crystal & space group & system & theory & remark & result & observed \\
\hline
ZrV3C4 & Pmm2 & - & GGA-PBEsol & - & ΔE_f 0.05 eV/atom & - \\
wurtzite MgTe & - & - & LDA & - & volume per atom 32.5 Å3/atom & volume = 32.42 Å³/atom (diffraction) \\
orthorhombic Al2Sn2Se3S & Fmm2 & - & HSE06 & - & calculated band gap 0.00 eV & - \\
monoclinic BaCaMg4Sb2Bi2 & Cm & - & LDA & - & volume per atom 30.0 Å3/atom & - \\
monoclinic HfZr2S2Se2Te2 & Cm & +2.4% (001) biaxial strain & HLE17 & doubtful: so small a gap may close between the k-points & calculated band gap 0.06 eV & - \\
Nb4Se3S5 & Cm & - & LDA & - & density of states N(E) averaged over approximately E_F ± 0.4 eV 0.555 states/eV per atom & - \\
Ga4PN3 & R3m & - & HSE06 & doubtful: it includes the strain energy of another functional's geometry & ΔE_f -0.32 eV/atom & - \\
tetragonal InSn3 & I4/mmm & - & GGA-PBEsol & - & bulk modulus B_0 53 GPa & - \\
TaNiSi & F-43m & - & GGA-PBEsol & - & density of states N(E) averaged over approximately E_F ± 0.2 eV 0.745 states/eV per atom; average Fermi velocity 3.787 10⁵ m/s; G_Hill 79.31 GPa; VRH-averaged elastic modulus E 210.5 GPa; single-crystal elastic constant C11 305.1 GPa; single-crystal elastic constant C12 151.4 GPa & - \\
orthorhombic Ti2MoAlN2 & Imm2 & under an applied pressure of 8 GPa & r²SCAN & - & lowest zone-centre optic mode frequency (negative when imaginary) 147.2 cm⁻¹ & - \\
rhombohedral In4AlN4Sb & R3m & - & PET-MAD-S 1.6 (machine-learned potential) & - & volume per atom 17.6 Å3/atom & - \\
Fr2RbBiH5F & I4mm & - & HSE06 & - & calculated band gap 2.98 eV & - \\
tetragonal Ti2VB2 & P4/mbm & - & LDA & - & density of states N(E) averaged over approximately E_F ± 0.2 eV 0.893 states/eV per atom & - \\
Mn4Al3Si & P4/mmm & - & PBEsol+DMFT & - & largest long-lived d-shell local moment in the paramagnetic state 2.039 Bohr magnetons; highest instantaneous on-site magnetic moment of the d electrons 2.613 Bohr magnetons & - \\
cubic LiScNiPb & F-43m & - & mBEEF & - & ΔE_f -0.53 eV/atom & - \\
tetragonal Na2CuNbS4 & I-42m & - & r²SCAN & - & harmonic mean of the directional hole effective masses 1.698 m_e & - \\